First-principles data

According to HSE12s, CrGa (Cmcm) (remark: doubtful: it relaxed to a cell whose proportions differ from the given one's by over 8%) has a lowest optical phonon at the zone centre (negative if imaginary) of 85.90 cm⁻¹.
According to HSE06+D3, trigonal selenium (+1.5% strain along the [1-100] axis, no transverse cell relaxation) has a mean distance to the nearest neighbour of 2.348 Å, a shortest distance from Se to its first shell of neighbours of 2.348 Å and a longest distance from Se to its first shell of neighbours of 2.349 Å.
According to PET-OMat-S (machine-learned potential), Co1 Fe1 Pt1 (Imm2, no. 44) has a shear modulus (Hill average) of 141.7 GPa, a Young's modulus (Hill average) of 340.3 GPa, a Poisson's ratio (Hill average) of 0.201, a longitudinal speed of sound in a polycrystal of 5.153 km/s, a transverse speed of sound in a polycrystal of 3.154 km/s and an elastic Debye temperature of 452.3 K.
According to MACE-MPA-0 (machine-learned potential), Al2 Mo1 Ni1 (Fm-3m, no. 225) has a volume of 13.2 Å³ per atom.
At the PBEsol level, C1 F1 O3 Rb1 Sr1 (P-6m2, no. 187) ((10-10)-plane biaxial strain: -1%) shows an energy relative to the unstrained cell of 1.037 meV/atom and a mean in-plane stress, positive in tension of -1.039 GPa.
According to r2SCAN, TiAuIn2 (P4/mmm) has a calculated band gap of 0.00 eV.
At the M08-HX level, ordered GaAs0.2Sb0.8 (Cm, no. 8) shows a calculated band gap of 3.03 eV. In experiments on GaAs0.2Sb0.8 (alloy, F-43m), the band gap is 0.68 eV (polycrystal, 300 K, optical).
At the HSE06 level, ordered SnS0.4Se0.6 (I4/mmm, no. 139) shows a formation energy of -0.36 eV per atom.
According to PBEsol, Al1 Ba1 O6 Sr1 Ta1 (F-43m, no. 216) has a volume of 12.2 Å³ per atom.
At the SevenNet-0 (machine-learned potential) level, Co2NiSi3P6 (C2) (+2.4% biaxial strain in the (010) plane) (remark: doubtful: it relaxed to a cell whose proportions differ from the given one's by over 8%) shows a lowest optical phonon at the zone centre (negative if imaginary) of 48.01 cm⁻¹.
According to HSE06, Ru3Ga (Fm-3m) has a calculated band gap of 0.00 eV.
According to PBEsol, N3 Ti1 W2 (Cm, no. 8) has a volume of 9.8 Å³ per atom.
According to HSE06, FrFeF6 (R-3m) has a lattice constant a of 8.053 Å, a lattice constant c of 8.171 Å, a density of 4.265 g/cm³ and a mean distance to the nearest neighbour of 1.931 Å.
According to r2SCAN, ordered In0.4Ga0.4Al0.2P (Imm2, no. 44) (remark: doubtful) has an electron effective mass of 0.39 electron masses.
According to N12, Sb1 Sc3 Se2 Te4 (R3m, no. 160) (remark: doubtful: the gap is so narrow that the bands may be inverted) has a hole mass (harmonic mean over directions) of 0.501 m_e.
At the SevenNet-l3i5 (machine-learned potential) level, Al1 Cu2 Pd1 Pt2 Ti3 (Amm2, no. 38) shows a volume of 14.9 Å³ per atom.
At the MACE-MPA-0 (machine-learned potential) level, rutile tin dioxide (P4_2/mnm, no. 136) shows a volume of 12.5 Å³ per atom. Experiment gives it a volume of 11.92 Å³/atom (diffraction).
At the r2SCAN level, TaAl (P4/nmm) (on the lattice of WAl) shows a resistivity times mean free path, ρλ (in the basal plane) of 6.912 10⁻¹⁶ Ω m² and a resistivity times mean free path, ρλ (along c) of 12.41 10⁻¹⁶ Ω m².
According to LAK, Y4AsBi3 (Cmmm) (remark: doubtful: it includes the strain energy of another functional's geometry) has a formation energy of -1.03 eV per atom.
According to HSE06, YRuPdSi2 (I-4m2) (remark: doubtful: it includes the strain energy of another functional's geometry) has a formation energy of -1.07 eV per atom.
According to r2SCAN, Ag5Sn (P-62m) (+1% biaxial strain in the (0001) plane) has a lattice constant a of 5.158 Å, a lattice constant c of 4.805 Å, a density of 9.869 g/cm³, a mean distance to the nearest neighbour of 2.952 Å, a shortest distance from Ag to its first shell of neighbours of 2.949 Å and a longest distance from Ag to its first shell of neighbours of 3.010 Å.
According to PBEsol, Mg3Sb2 (P-3m1) (+0.5% uniaxial strain along [0001]) (remark: doubtful: the gap is so narrow that the bands may be crossed or inverted) has a calculated smallest direct gap of 1.104 eV.
According to SevenNet-l3i5 (machine-learned potential), Mg2InN (R-3m) (remark: without LO-TO splitting) has a highest zone-center phonon of 408 cm⁻¹.
At the r2SCAN level, Ni1 Ti3 V1 Zn1 (Imm2, no. 44) shows a formation energy of -0.15 eV per atom.